According to r2SCAN, Sn2Cu3Au3 (space group Amm2) has a density of states N(E) averaged over approximately EF ± 0.2 eV of 0.258 states/eV per atom.
When Al (Fm-3m) is measured, the shear modulus is 25 GPa (approximate) and the Young's modulus is 70 GPa (bulk). According to PBE, hcp Al (space group P63/mmc) (started as hcp) has a density of states N(E) averaged over approximately EF ± 0.2 eV of 0.430 states/eV per atom, a G_Hill of 19.93 GPa, a VRH Young's modulus of 54.93 GPa and an energy relative to fcc of 32.07 meV per atom.
According to MS2, NiSc (space group Pm-3m) (+1.5% biaxial strain in the (001) plane) (remark: doubtful: the k-mesh, or the interpolation on it, may be too coarse) has a density of states N(E) averaged over approximately EF ± 0.2 eV of 0.662 states/eV per atom.
According to PW91, PtAu (space group Pm-3m) has a density of states N(E) averaged over approximately EF ± 0.2 eV of 0.687 states/eV per atom and a mean magnitude of the group velocity on the Fermi surface of 4.976 10⁵ m/s.
According to PBEsol, Tl2CO (space group P3m1) (on the lattice of In2CO) has a density of states N(E) averaged over approximately EF ± 0.2 eV of 0.185 states/eV per atom and a mean magnitude of the group velocity on the Fermi surface of 5.634 10⁵ m/s.
According to RPBE, GaSb (space group I-4m2) (uniaxial strain ∥ [110]: -2.25%) has a density of states N(E) averaged over approximately EF ± 0.2 eV of 0.428 states/eV per atom, a mean magnitude of the group velocity on the Fermi surface of 11.23 10⁵ m/s and a tension-positive uniaxial stress of -1.956 GPa.
According to LDA (VWN), SnNi2Mo (space group Fm-3m) (+1.5% biaxial strain parallel to (001)) has a density of states N(E) averaged over approximately EF ± 0.2 eV of 1.292 states/eV per atom, a mean magnitude of the group velocity on the Fermi surface of 2.256 10⁵ m/s, a spin polarization near EF of 18.10 % and a maximum atom-resolved spin moment of 0.380 μB.
According to PBE, Mo2As2O (space group R-3m) (uniaxial strain ∥ [0001]: -1.5%) has a density of states N(E) averaged over approximately EF ± 0.2 eV of 0.719 states/eV per atom.
As measured, Mn2PdPt (L1_0 (CuAu-I type), Pt/Pd disordered, P4/mmm) has an ordered moment of 4.093 μB (for Mn, 296 K, neutron powder diffraction). At the r2SCAN level, Mn2PdPt (space group P4mm) (remark: not the ground state) shows a density of states N(E) averaged over approximately EF ± 0.2 eV of 0.826 states/eV per atom, a mean magnitude of the group velocity on the Fermi surface of 3.743 10⁵ m/s, a spin polarization near EF of -0.99 % and a maximum atom-resolved spin moment of 3.659 μB.
According to rev-vdW-DF2, In3Lu (space group Pm-3m) (-3.6% biaxial strain parallel to (001)) has a density of states N(E) averaged over approximately EF ± 0.2 eV of 0.438 states/eV per atom, an E_strained − E_unstrained of 23.55 meV per atom and a mean in-plane stress (negative in compression) of -4.461 GPa.
At the LDA level, TaTiO4 (space group Cmmm) (+0.5% biaxial strain parallel to (100)) shows a density of states N(E) averaged over approximately EF ± 0.2 eV of 0.628 states/eV per atom and a maximum atom-resolved spin moment of 0.003 μB.
At the PBEsol level, Ru2NF2Cl (space group Pmmm) shows a density of states N(E) averaged over approximately EF ± 0.2 eV of 0.530 states/eV per atom.